{"formula": "AuCuGa2O4", "sg": "P-6m2", "xc": "HSE06 hybrid DFT", "formation energy [eV per atom]": -1.31}
{"formula": "ZrTa2Ir2Ga2", "sg": "R-3m", "case": "neutral iridium-on-tantalum antisite defect (IrTa), 28-atom cell, from the pure elements", "xc": "vdW-DF-C09", "remark": "doubtful: it includes the strain energy of another functional's geometry", "energy of formation [eV]": -0.14}
{"formula": "Ti5NbAl2C4", "sg": "P3m1", "case": "neutral titanium-on-aluminum antisite defect (TiAl) (next to 6 Al, 3 Nb and 3 Ti), 48-atom cell, from the pure elements", "xc": "PET-MAD-S 1.6 (machine-learned potential)", "energy of formation [eV]": 0.92}
{"formula": "Y2RuNi", "sg": "P4/mmm", "case": "hafnium incorporated on the yttrium sublattice (HfY), 1 in 16", "xc": "r2SCAN meta-GGA", "ΔE_sub [eV]": -0.44}
{"formula": "W2Si", "sg": "Fddd", "case": "(010) facet, 6.3 Å film", "xc": "DFT (PBEsol)", "theoretical bandgap [eV]": 0.00}
{"formula": "HfNb2WSi2", "sg": "Fmm2", "xc": "r2SCAN meta-GGA", "θ_D from elastic constants [K]": 427.6}
{"formula": "AlSbO4", "sg": "Pnc2", "xc": "DD-r2SCANH", "theoretical bandgap [eV]": 5.09}
{"formula": "Zr4CN", "sg": "F222", "xc": "OFR2", "theoretical bandgap [eV]": 0.00}
{"formula": "Fe2PtNi", "sg": "R-3m", "case": "(10-10) facet, 4.5 Å film", "xc": "DFT (PBEsol)", "average nearest-neighbor distance ⟨d_NN⟩ [Å]": 2.414, "distance between the top and bottom atomic planes of the slab [Å]": 4.351, "shortest interatomic distance d_min [Å]": 2.355}
{"formula": "Au12Zn3Cu", "sg": "Im-3m", "xc": "DFT (PBEsol)", "volume [A^3/atom]": 16.1}
{"formula": "Ca3YHf2As6", "sg": "C2/m", "xc": "DFT (PBEsol)", "density of states within about 0.4 eV of the Fermi energy [states/eV per atom]": 0.286}
{"formula": "CsRbTe3", "sg": "Cmc21", "case": "(110) surface, 6.8 Å film", "xc": "HSE06 hybrid DFT", "ionization energy [eV]": 4.31}
{"formula": "Ti5MoCu2", "sg": "I4/mmm", "case": "(100) facet, 8.9 Å film", "xc": "HSE06 hybrid DFT", "density of states within about 0.2 eV of the Fermi energy [states/eV per atom]": 0.888}
{"formula": "TiSn3NbS10", "sg": "P3m1", "case": "neutral titanium-on-tin antisite defect (TiSn) (site 2 of 3), 45-atom cell, from the pure elements", "xc": "MACE-MPA-0 (machine-learned potential)", "remark": "doubtful: it includes the strain energy of another functional's geometry", "energy of formation [eV]": -2.41}
{"formula": "BaIr4Ge6", "sg": "I-42m", "case": "(001) facet, 13.4 Å film", "xc": "HSE12", "theoretical bandgap [eV]": 0.00}
{"formula": "Pb2Sn3HgTe6", "sg": "P-1", "case": "antimony incorporated on the lead sublattice (SbPb), 1 in 6", "xc": "DFT-LDA", "density of states within about 0.4 eV of the Fermi energy [states/eV per atom]": 0.259}
{"formula": "Fe5Ni6Cu", "sg": "Cmmm", "case": "(010) facet, 5.3 Å film", "xc": "SevenNet-l3i5 (machine-learned potential)", "surface energy σ [J m⁻²]": 2.41}
{"formula": "In7As2Sb5", "sg": "P1", "case": "cadmium incorporated on the indium sublattice (CdIn) (site 1 of 7), 1 in 14", "xc": "DFT (PBEsol)", "remark": "doubtful: it includes the strain energy of another functional's geometry", "ΔE_sub [eV]": 0.48}
{"formula": "Li2PbS2Se", "sg": "Cmc2_1", "xc": "r2SCAN meta-GGA", "formation energy [eV per atom]": -0.87}
{"formula": "Ti3Au4", "sg": "I4/mmm", "xc": "DFT (PBEsol)", "magnetic moment [μB/atom]": 0.04}
{"formula": "HfTa3Si2", "sg": "Fmm2", "xc": "DFT (PBEsol)", "remark": "without LO-TO splitting", "highest-frequency Γ mode without LO–TO splitting [cm⁻¹]": 419}
{"formula": "Na2Ca2C3O9", "sg": "Amm2", "case": "germanium incorporated on the carbon sublattice (GeC) (site 1 of 2), 1 in 6", "xc": "DFT (PBEsol)", "ΔE_sub [eV]": 1.75}
{"formula": "Hf2TaGe2", "sg": "P4/mbm", "case": "neutral tantalum vacancy (VTa), 30-atom cell, from the pure elements", "xc": "r2SCAN meta-GGA", "energy of formation [eV]": 2.62}
{"formula": "PtPS", "sg": "P2_13", "xc": "r2SCAN meta-GGA", "volume [A^3/atom]": 16.6}
{"formula": "Zr5Ru4Ni", "sg": "P4/mmm", "xc": "DFT (PBEsol)", "c33 [GPa]": 258.6, "c44 [GPa]": 60.76, "Poisson's ratio (Hill)": 0.335, "speed of sound (longitudinal, polycrystalline) [km s⁻¹]": 5.504, "polycrystalline shear wave velocity [km s⁻¹]": 2.743, "θ_D from elastic constants [K]": 358.5}
{"formula": "V7Ru", "sg": "I4/mmm", "case": "(100) facet, 10.5 Å film", "xc": "r2SCAN meta-GGA", "WF [eV]": 4.79}
{"formula": "rocksalt SrPo", "xc": "PET-MAD-S 1.6 (machine-learned potential)", "volume [A^3/atom]": 39.6, "observed": "volume = 39.23 Å³/atom (diffraction)"}
{"formula": "stibnite Sb2S3", "case": "calcium incorporated on the antimony sublattice (CaSb) (3-fold site), 1 in 16", "xc": "r2SCAN+rVV10+SOC", "remark": "doubtful: it includes the strain energy of another functional's geometry", "ΔE_sub [eV]": -3.28}
{"formula": "ScZr3Co8", "sg": "R3m", "case": "titanium incorporated on the scandium sublattice (TiSc), 1 in 4", "xc": "PET-OMat-S (machine-learned potential)", "ΔE_sub [eV]": 0.17}
{"formula": "Y5ScN6", "sg": "C2/m", "case": "(010) facet, 15.3 Å film", "xc": "r2SCAN meta-GGA", "surface energy σ [J m⁻²]": 2.32}
{"formula": "ZnS", "sg": "P3m1", "case": "tin incorporated on the sulfur sublattice (SnS) (site 8 of 8), 1 in 24", "xc": "r2SCAN+D3(BJ)", "remark": "doubtful: it includes the strain energy of another functional's geometry", "ΔE_sub [eV]": 5.05}
{"formula": "Co6PdPtNi", "sg": "Cm", "xc": "vdW-DF2", "remark": "doubtful: it includes the strain energy of another functional's geometry", "formation energy [eV per atom]": 0.13}